At the DFT (PBEsol) level, monoclinic Sn₂GeSi₃N₈ (Pm) (under biaxial strain of +0.75% in the (001) plane) shows an average volume per atom of 13 Å^3/atom.
According to SCAN, 3C-SiC (F-43m) has an average volume per atom of 10 Å^3/atom. When it is measured, the volume is 10.35 Å³/atom (diffraction).